First-principles data

With PBEsol, we obtain for diniobium carbide (Nb2C) (space group P-3m1) a volume of 13.8 Å³/atom.
Calculations on H2HfSe (space group R3m) with PET-OMAD-S (machine-learned potential) yield a volume of 11.6 Å³/atom.
Calculations on CScSeY (space group P-3m1) with HSE06 yield a volume of 18.2 Å³/atom.
Calculations on CSnTi3 (space group Pm-3m) with LDA yield a volume of 14.4 Å³/atom.
With AM05, we obtain for TaCr2Mn (space group F-43m) (+2.4% biaxial strain in the (111) plane) a volume of 12.7 Å³/atom.
Calculations on W2IrPt (space group P4/mmm) with r²SCAN yield a volume of 15.0 Å³/atom.
Calculations on CsSbZn (space group R3m) with PBEsol yield a volume of 36.7 Å³/atom.
With SevenNet-l3i5 (machine-learned potential), we obtain for TaNb2IrNi2 (space group I4/mmm) (remark: doubtful: it relaxed to a cell whose proportions differ from the given one's by over 8%) a volume of 15.3 Å³/atom.
Calculations on rock-salt cadmium sulfide (space group Fm-3m) (-0.5% equibiaxial strain in (110)) with r²SCAN yield a volume of 20.2 Å³/atom. Experiment gives unstrained CdS (F-43m) a volume of 24.81 Å³/atom (diffraction).
With HISS, we obtain for NZr4 (space group Cmmm) a volume of 19.5 Å³/atom.
Calculations on F5InKRb (space group Pmmm) with PET-MAD-S 1.6 (machine-learned potential) yield a volume of 20.1 Å³/atom.
With SevenNet-l3i5 (machine-learned potential), we obtain for Ag2O4SiZn (space group I-4) a volume of 13.5 Å³/atom. When Ag2O4SiZn (Pc) is measured, the volume is 12.98 Å³/atom (diffraction).
Calculations on AgZn5 (space group P-62m) with HSE06 yield a volume of 15.2 Å³/atom.
With LDA, we obtain for indium arsenate (InAsO4) (space group I41/a) a volume of 10.5 Å³/atom.
Calculations on GaIn2N5Y2 (space group R-3m) with AM05 yield a volume of 12.6 Å³/atom.
Calculations on LuS4Ta (space group C2/c) ([001] axis strained uniaxially by +1.5%) with PBEsol yield a volume of 20.3 Å³/atom.
With r²SCAN, we obtain for BaAu2P2 (space group P21/m) (remark: doubtful: this method may have relaxed the cell to another structure than the given one) a volume of 21.5 Å³/atom.
Calculations on B2 ruthenium aluminide (space group Pm-3m) (-1% equibiaxial strain in (110)) with r²SCAN-L yield a volume of 13.2 Å³/atom. As measured, unstrained RuAl (Pm-3m) has a volume of 13.39 Å³/atom (diffraction).
Calculations on B4NiW3 (space group Cm) with HSE06 yield a volume of 9.9 Å³/atom.
Calculations on CNVW3 (space group Imm2) (-3% equibiaxial strain in (010)) with PBEsol yield a volume of 11.1 Å³/atom.
Calculations on SrPdZn4 (space group F-43m) with PBEsol yield a volume of 16.6 Å³/atom.
With r²SCAN+SOC, we obtain for AuZn4 (space group I4/mmm) a volume of 15.0 Å³/atom.
Calculations on Ba2Cu2Cd2S5 (space group C2/m) (-1% uniaxial strain along [001]) with PBEsol yield a volume of 22.0 Å³/atom.
With PET-OMat-S (machine-learned potential), we obtain for vacancy-ordered double perovskite cesium hexachloroplatinate (at 1 GPa) a volume of 30.1 Å³/atom. Experimentally, Cs2PtCl6 (Fm-3m) at ambient pressure has a volume of 29.35 Å³/atom (diffraction).